| crystal | symmetry | theory | V/N [Å^3/atom] | experiment |
|---|---|---|---|---|
| Cu2NiLa3 | Pnma | r2SCAN | 24.5 | - |
| Cs3YbS3O12 | Cc | r2SCAN | 18.9 | Cs3YbS3O12 (R3c): volume = 18.53 Å³/atom (diffraction) |
| In2CuAgSe4 | I-4 | r²SCAN+rVV10 | 25.8 | - |
| LaSF (lanthanum fluoride sulfide) | P-6m2 | r2SCAN | 19.9 | LaSF (P4/nmm): volume = 19.09 Å³/atom (diffraction) |
| TiFr3Cl6 | C2/c | r²SCAN+U+rVV10 | 37.8 | - |
| C13H18N4S | P-1 | r²SCAN+rVV10 | 9.1 | - |
| Al2Ir2CoFeZr2 | P-4m2 | r2SCAN | 14.9 | - |
| GaPb4Sb3O13 | R3m | r2SCAN | 13.7 | - |